Computed values

With PBEsol, we obtain for Hg$_{2}$STe (P3m1, #156) a V/N of 29.9 Å³ per atom.

With rev-vdW-DF2, we obtain for GaSe (P6$_{3}$/mmc, #194) ((11$\bar{2}$0)-plane biaxial strain: +1%) a V/N of 21.9 Å³ per atom. Experimentally, unstrained GaSe (P-6m2) has a volume of 24.14 Å³/atom (diffraction).

With PET-OMat-S (machine-learned potential), we obtain for SnGe$_{2}$Te$_{3}$ (P$\bar{3}$m1, #164) (+1.5% [11$\bar{2}$0] uniaxial strain) a V/N of 29.0 Å³ per atom.

Calculations on Sn$_{4}$Si$_{4}$C$_{5}$Ge$_{3}$ (P3m1, #156) ((0001)-plane biaxial strain: +2.4%) with rev-vdW-DF2 yield a V/N of 18.1 Å³ per atom.

Calculations on Ni2Zn3Si (Fd-3m) (at 3 GPa) with PBE yield a V/N of 12.6 Å³ per atom.

With LDA, we obtain for Cs2PdF6 (Fm-3m) a V/N of 17.7 Å³ per atom. As measured, it has a volume of 20.25 Å³/atom (diffraction).

With GFN1-xTB (tight binding), we obtain for B2NAs (P-6m2) (remark: doubtful: it relaxed to a cell whose proportions differ from the given one's by over 8%) a V/N of 12.3 Å³ per atom.

Calculations on NbVO$_{5}$ (Cm, #8) ((001)-plane biaxial strain: -3.6%) with PET-MAD-S 1.6 (machine-learned potential) yield a V/N of 13.0 Å³ per atom.

With r2SCAN, we obtain for TaNbC (P$\bar{3}$m1, #164) ((11$\bar{2}$0)-plane biaxial strain: -1.5%) a V/N of 13.7 Å³ per atom.

With SevenNet-l3i5 (machine-learned potential), we obtain for Nb (Im$\bar{3}$m, #229) a V/N of 18.3 Å³ per atom. In the lab, it shows a volume of 18.07 Å³/atom (diffraction).

Calculations on SrCu$_{2}$N$_{2}$ (P2/m, #10) ((010)-plane biaxial strain: -1.5%) with PBE yield a V/N of 14.0 Å³ per atom.

Calculations on GaTe (P6$_{3}$mc, #186) with PBE+D3(BJ) yield a V/N of 29.9 Å³ per atom. Experimentally, GaTe (C2/m) has a volume of 29.94 Å³/atom (diffraction).

With PET-MAD-S 1.6 (machine-learned potential), we obtain for K$_{2}$ZnZrO$_{4}$ (F$\bar{4}$3m, #216) (under an applied pressure of 1.5 GPa) a V/N of 21.3 Å³ per atom.

With non-SCC DFTB (tight binding), we obtain for 57R-SiC a V/N of 10.5 Å³ per atom. In experiments on SiC (P3m1), the volume is 10.34 Å³/atom (diffraction).

With PBE, we obtain for Mn$_{2}$Au$_{2}$P (Cccm, #66) a V/N of 16.6 Å³ per atom.

With r2SCAN, we obtain for face-centered cubic Au a V/N of 17.8 Å³ per atom. Experiment gives Au (Fm-3m) a volume of 16.88 Å³/atom (293 K, diffraction).

With MACE-MPA-0 (machine-learned potential), we obtain for BaGeO$_{2}$S (P4/mmm, #123) a V/N of 16.9 Å³ per atom.

With PBEsol, we obtain for CoCuAl$_{2}$ (P4/mmm, #123) (under an applied pressure of 2.5 GPa) a V/N of 11.9 Å³ per atom.

Calculations on NaCl-type SnAs with PBEsol yield a V/N of 23.3 Å³ per atom.

With LDA, we obtain for L12 LuGa$_{3}$ a V/N of 17.1 Å³ per atom. Measurements on it find a volume of 18.11 Å³/atom (diffraction).

With MS2, we obtain for Sn$_{5}$SiGe$_{6}$ (P3m1, #156) ((11$\bar{2}$0)-plane biaxial strain: -2%) a V/N of 26.6 Å³ per atom.

With PBE, we obtain for Ti$_{3}$MoSi$_{3}$Ge (Pm, #6) a V/N of 15.0 Å³ per atom.

Calculations on wurtzite AlSb with PBEsol yield a V/N of 29.1 Å³ per atom. Measurements on AlSb (F-43m) find a volume of 28.86 Å³/atom (diffraction).

Calculations on SrBiS$_{2}$F (P4/nmm, #129) with PBE+D3(BJ) yield a V/N of 22.5 Å³ per atom. Measurements on it find a volume of 22.98 Å³/atom (300 K, diffraction).

Calculations on YIn$_{2}$N$_{3}$ (P$\bar{3}$m1, #164) with WC yield a V/N of 13.1 Å³ per atom.

Calculations on Cd5SSe2Te2 (R3m) with PET-OMAD-S (machine-learned potential) yield a V/N of 29.7 Å³ per atom.

With PET-OMAD-S+D3(BJ) (machine-learned potential), we obtain for TiSn3O8 (I-42m) a V/N of 10.8 Å³ per atom.

Calculations on HgZn$_{2}$Sn$_{3}$P$_{6}$ (P$\bar{4}$m2, #115) ((001)-plane biaxial strain: +3%) with PBE yield a V/N of 24.9 Å³ per atom.

With PBE+D3(BJ), we obtain for VSnS$_{4}$ (P$\bar{3}$m1, #164) a V/N of 19.6 Å³ per atom.

Calculations on WO3 (P4/nmm) with PET-OMAD-S (machine-learned potential) yield a V/N of 13.9 Å³ per atom. In experiments on it, the volume is 13.83 Å³/atom (diffraction).

Calculations on rock-salt VN (Fm-3m) with GFN1-xTB (tight binding) yield a V/N of 8.3 Å³ per atom. When it is measured, the volume is 8.77 Å³/atom (diffraction).

Calculations on rock-salt KBr with SevenNet-0 (machine-learned potential) yield a V/N of 38.4 Å³ per atom. In experiments on KBr (Fm-3m), the volume is 35.94 Å³/atom (diffraction).